How well do first-principles methods describe Ce2Ni7P4 (Pmn21)?

Volume: calculated: DFT-r2SCAN 13.61 Å³/atom | experiment: 13.95 Å³/atom (293 K, diffraction)